Computed values

Formula; Symmetry; Case; Theory; Volume [Å3/atom]; experimental value
SrYPt2Zn2; #164; -; DFT-LDA; 20.3; -
SnCdTe2; #156; (0001) in-plane biaxial strain of +3%; DFT-LDA; 34.8; -
AlZr3; Pmm2; -; PET-OMat-S (machine-learned potential); 21.5; AlZr3 (Pm-3m): volume 21.18 Å³/atom (diffraction)
Ag2PdPt5; Amm2; -; DFT (PBEsol); 15.3; -
InAl2BSb4; #38; -; DFT (PBEsol); 27.4; -
RuPb4P4; #1; -; HSE06 hybrid DFT; 23.9; -
CeFeGe3; #107; -2% strain applied along the [001] axis; HSE06 hybrid DFT; 17.4; -
CaP2O6; #12; -; PET-MAD-S 1.6 (machine-learned potential); 13.4; CaP2O6 (Cc): volume 13.07 Å³/atom (296 K, diffraction)
HfMoCu; #129; -; MS-PBEl; 16.0; -
SrMgPCl; #156; -; PET-OMAD-S+D3(BJ) (machine-learned potential); 25.2; -
Li2MgZnH6; R3; -; HISS; 8.8; -
ordered Mg0.75Zn0.25O; #187; (0001) in-plane biaxial strain of +1.5%; LAK; 11.4; -
Ti3Ir2NiAl3; #189; (0001) in-plane biaxial strain of +3%; DFT-LDA; 14.7; -
TaZrC2; #59; -; PET-OMAD-S (machine-learned potential); 11.7; -
VGeW; #107; -; SCAN+rVV10; 14.2; -
AuGaSe2; #84; -; r2SCAN meta-GGA; 30.8; -
Ru2Rh4InGa5; #139; -; DFT (PBEsol); 13.9; -
CdZn3GeO6; #160; -; r2SCAN meta-GGA; 11.8; -
Cu2ZnSnSeTe3; #8; (001) in-plane biaxial strain of +1%; HSEsol; 26.7; -
AlSbO4; I-4; -; DFT (PBEsol); 19.1; -
Ga4AlN5; I-4m2; at 8 GPa; PET-OMat-S+D3(BJ) (machine-learned potential); 10.8; -
ZrSe3; #11; -; optPBE-vdW; 25.2; volume 23.74 Å³/atom (diffraction)
Ga2AlSb2As; #44; -; r2SCAN meta-GGA; 26.8; -
BaSnF6; #166; +2% strain applied along the [11-20] axis; SevenNet-0 (machine-learned potential); 16.1; -
PbCdSnTe3; #156; -; r2SCAN+SOC; 31.7; -
Na2TiO3; #44; -; r2SCAN meta-GGA; 11.6; -
NaIn3As2Te2; #115; -; r2SCAN meta-GGA; 33.1; -
TiZn2Ge; P4/mmm; -; r2SCAN meta-GGA; 14.7; -
Hf2TiMnAl3; #183; -; MACE-MPA-0 (machine-learned potential); 17.1; -
KRbSr2Bi2; #99; -; r2SCAN+D4; 46.6; -
Ba4Se3SI4; #5; -; DFT (PBEsol); 36.9; -
TiNb2Mo; #225; -; OFR2; 16.7; -